Simulation summary

We ran MACE-MPA-0 (machine-learned potential) on the (1 0 0) tetragonal PtCoAl surface (I4mm) (4.1 Å film) and found that its surface energy is 1.8 J/m2.

We ran MACE-MPA-0 (machine-learned potential) on purple plague (Al2Au) (Fm-3m) and found that its formation energy is -0.4 eV/atom. Measurements on it find a formation enthalpy of -30.2 kcal/mol, or -0.437 eV/atom (298 K).

When the (1 0 0) tetragonal gallium phosphate surface (I-4) (9.9 Å film) is calculated with DFT (PBEsol), the ionization potential is 8.5 eV.

We ran DFT (PBE) on the (100) surface of ZrFePdSi2 (I-4m2) (5.8 Å film) (remark: doubtful) and found that its mean distance to the nearest neighbour is 2.410 Å, its distance between the film's outermost nuclei is 4.396 Å and its shortest distance between two atoms is 2.264 Å.

When 1T-tantalum disulfide (P-3m1) is calculated with r²SCAN+D3(BJ), the lattice constant a is 3.365 Å and the lattice constant c is 5.921 Å. In experiments on it, a = 3.36, c = 5.9 Å (octahedral coordination).

When a (001) slab of ordered In0.5Ga0.5Bi (about 15 Å thick, with Sb for the outermost Bi) is calculated with DFT (PBE), the mean distance to the nearest neighbour is 3.002 Å, the height between the outermost atoms is 13.22 Å and the distance from a replaced site to the nearest atom of the rest of the film is 2.917 Å.

When the (1 0 0) tetragonal LaAgAl3 surface (I4mm) (8.7 Å film) is calculated with DFT (PBE), the work function is 3.9 eV.

When trigonal ordered Sn0.25Si0.25Ge0.5 (P3m1) is calculated with DFT-LDA, the density of states within about 0.2 eV of the Fermi level is 0.092 states/eV per atom.

When the (0 0 1) tetragonal lead iodide surface (P42/mnm) (11.8 Å film) is calculated with DFT (PBE) (remark: doubtful: it includes the strain energy of another functional's geometry), the surface energy is 0.1 J/m2.

When a bromine-on-sulfur substitution in monoclinic Bi2Sb2STe5 (Pm) (1 in 4) is calculated with PBE+D3(BJ), the theoretical widest gap near the Fermi level is 0.271 eV and the theoretical gap between filled and empty levels is 0.000 eV.

We ran HSE06@PBE on zinc-blende BeS (F-43m) and found that its theoretical band gap is 4.1 eV. Experimentally, BeS (F-43m) has a band gap of 5.5 eV.

When a bismuth-on-mercury substitution in monoclinic CdHgZn2Se2S2 (Pm) (1 in 4) is calculated with DFT (PBEsol), the lattice constant a is 6.994 Å, the lattice constant b is 4.000 Å, the lattice constant c is 7.201 Å, the mean distance from the doped site to its 4 nearest neighbours is 2.763 Å and the change in volume per atom is 1.302 %.

We ran DFT (r2SCAN) on hexagonal BaSn5 (P6/mmm) and found that its formation energy is -0.3 eV/atom.

We ran DFT-LDA on hexagonal Zr3Cu4Si2 (P-62m) and found that its density of states within about 0.4 eV of the Fermi level is 0.401 states/eV per atom.

We ran DFT (PBE) on the (001) surface of Sc2AlN3 (Immm) (18.5 Å film) and found that its surface energy is 2.6 J/m2.

When Al substituting for Mo (next to 6 Se) in Mo2Se3Te (P3m1) (1 in 8) is calculated with PBE+D3(BJ) (remark: doubtful), the net spin moment of the cell is 0.476 μB and the largest spin moment on one atom is 0.088 μB.

When a zirconium-on-titanium substitution in trigonal HfTiVN3 (P-3m1) (25% Zr) is calculated with rSCAN, the density of states within about 0.4 eV of the Fermi level is 0.515 states/eV per atom.

When a neutral oxygen interstitial in tetragonal germanium dioxide (under -2% of biaxial strain in the (001) plane, 24-atom cell, Ge-rich) is calculated with PET-OMat-S (machine-learned potential), the formation energy is 6.3 eV.

We ran PBE+D3(BJ) on an arsenic-on-sulfur substitution (site 2 of 2) in trigonal SnSSe (P3m1) (1 in 8) (remark: doubtful) and found that its net spin moment of the cell is 0.086 μB and its largest spin moment on one atom is 0.012 μB.

We ran DFT-LDA on the (0 1 0) monoclinic AgCuO2 surface (C2/m) (5.7 Å film) (remark: doubtful: it includes the strain energy of another functional's geometry) and found that its surface energy is 1.3 J/m2.

We ran DFT (PBEsol) on a nitrogen-on-oxygen substitution in cuprite (cuprous oxide) (1 in 8) and found that its theoretical widest gap near the Fermi level is 0.599 eV and its theoretical gap between filled and empty levels is 0.000 eV. When undoped Cu2O (cuprite, Pn-3m) is measured, the band gap is 2.17 eV (single crystal, 1.2 K, optical absorption).

We ran DFT-LDA on a 2D sheet of trigonal Ge2Sb2S5 (P-3m1) (2 layers) and found that its electron affinity is 5.0 eV.

When Fe3W (Fm-3m) is calculated with SCAN, the density of states within about 0.4 eV of the Fermi level is 0.584 states/eV per atom, the spin polarisation near the Fermi level is 26.44 % and the largest spin moment on one atom is 2.799 μB.

When Ti2HgSn (Pmmm) is calculated with DFT (r2SCAN), the density of states within about 0.2 eV of the Fermi level is 0.694 states/eV per atom and the mean Fermi velocity is 3.419 10⁵ m/s.

We ran EAM (force field) on the (1 1 0) tetragonal Ti2AgCu surface (P4mm) (4.5 Å film) and found that its surface energy is 1.3 J/m2.

When the (1 1 0) rocksalt magnesium oxide surface (6.0 Å film) is calculated with DFT (PBE), the surface energy is 2.1 J/m2. As measured, MgO (Fm-3m) has a mean surface energy of 1.04 J/m² (powder, heat of solution).

We ran DFT-LDA on rhombohedral MnBiInTe4 (R3m) and found that its magnetic moment is 0.7 μB/atom.

We ran DFT (PBEsol) on tetragonal YLuB4C4 (P4/m) and found that its longitudinal speed of sound in a polycrystal is 7.769 km/s, its transverse speed of sound in a polycrystal is 4.668 km/s and its elastic Debye temperature is 720.2 K.

We ran MACE-MPA-0 (machine-learned potential) on the (0 1 0) orthorhombic silica surface (Pna21) (7.1 Å film) and found that its surface energy is 1.9 J/m2. In the lab, SiO2 (phase not stated) shows a mean surface energy of 0.307 J/m² (silica).

When the (1 1 0) chalcopyrite copper aluminum disulfide surface (7.5 Å film) is calculated with DFT (PBE), the electron affinity is 3.7 eV.

When a 2D sheet of orthorhombic ordered W0.5Mo0.5Te2 (Pmmn) (2 layers) is calculated with rev-vdW-DF2, the ionization potential is 4.9 eV.

When Ga4Se3S (Cm) is calculated with HSE06@PBE, the theoretical smallest direct gap is 1.898 eV.